## AgCd2AlTe4 [Pmm2]
MACE-MPA-0 (machine-learned potential) results
mean atomic volume: 34.6 Å^3/atom

## cubic perovskite AlLaO<sub>3</sub>, 3 GPa
r2SCAN+D3(BJ) results
mean atomic volume: 10.7 Å^3/atom
measured: AlLaO3 (Pm-3m) at ambient pressure: volume = 11.08 Å³/atom (diffraction)

## Sc2TiAlO6 [P4/mmm]
SevenNet-l3i5 (machine-learned potential) results
mean atomic volume: 10.6 Å^3/atom

## Pb<sub>2</sub>SeTe [P4/mmm]
DFT (PBEsol) results
mean atomic volume: 31.1 Å^3/atom

## AlAs<sub>3</sub>B<sub>2</sub> [Cmc2<sub>1</sub>], 16 GPa
DFT (PBE) results
mean atomic volume: 14.8 Å^3/atom

## B20 OsSi
DFT (PBE) results
mean atomic volume: 13.8 Å^3/atom
measured: volume = 13.22 Å³/atom (diffraction)

## 2H-CSi [P6<sub>3</sub>mc], uniaxial strain ε = -1.5% along [11-20]
EDIP (force field) results
mean atomic volume: 10.3 Å^3/atom
measured: unstrained CSi (P63mc): volume = 10.34 Å³/atom (diffraction)

## CN<sub>4</sub>Ta<sub>2</sub>V<sub>3</sub> [P3m1]
r2SCAN meta-GGA results
mean atomic volume: 9.7 Å^3/atom

## AlGaN<sub>2</sub> [P3m1], +1% (0001) biaxial strain
DFT (PBEsol) results
mean atomic volume: 11.1 Å^3/atom

## S<sub>3</sub>Se<sub>4</sub>TeW<sub>4</sub> [P3m1], 1.5 GPa
PET-OMat-S+D3(BJ) (machine-learned potential) results
mean atomic volume: 19.1 Å^3/atom

## CuGdLaO<sub>4</sub> [Cmmm]
DFT (PBEsol) results
mean atomic volume: 13.2 Å^3/atom

## AlAsIn<sub>3</sub>P<sub>3</sub> [R3m]
DFT (PBE) results
mean atomic volume: 25.6 Å^3/atom

## N<sub>4</sub>PSc<sub>5</sub> [R-3m], +4.5% (11-20) biaxial strain
DFT (PBE) results
mean atomic volume: 13.5 Å^3/atom

## Mg<sub>2</sub>O<sub>6</sub>TiZr [Amm2]
RPBE results
mean atomic volume: 14.4 Å^3/atom

## CoMnPb<sub>2</sub>Y<sub>2</sub> [P-4m2]
r2SCAN meta-GGA results
remark: doubtful
mean atomic volume: 23.5 Å^3/atom

## Sn4S2SeTe [C2/m], +1% biaxial strain in the (100) plane
PET-OMat-S (machine-learned potential) results
mean atomic volume: 27.7 Å^3/atom

## Al3NPAs [P3m1], +2.4% uniaxial strain along [0001]
DFT (PBEsol) results
mean atomic volume: 17.7 Å^3/atom

## GdLaNi<sub>7</sub> [R-3m]
PBE+U results
mean atomic volume: 14.7 Å^3/atom

## CuSn<sub>2</sub> [I4/mmm]
DFT (PBE) results
mean atomic volume: 22.2 Å^3/atom

## CGeSi<sub>2</sub> [P-4m2]
DFT-LDA results
mean atomic volume: 14.6 Å^3/atom

## AsNb<sub>4</sub>P<sub>3</sub> [C2], +0.5% (001) biaxial strain
PET-OMAD-S (machine-learned potential) results
mean atomic volume: 16.1 Å^3/atom

## CGeSn<sub>2</sub> [R3m]
DFT (PBEsol) results
mean atomic volume: 21.8 Å^3/atom

## O<sub>13</sub>Pb<sub>4</sub>Sb<sub>2</sub>Zr<sub>2</sub> [Imm2], uniaxial strain ε = -3.6% along [100]
PET-OMat-S (machine-learned potential) results
mean atomic volume: 14.7 Å^3/atom

## LaO<sub>6</sub>Sc<sub>2</sub>Y [Cm], -1% (001) biaxial strain
DFT-LDA results
mean atomic volume: 12.6 Å^3/atom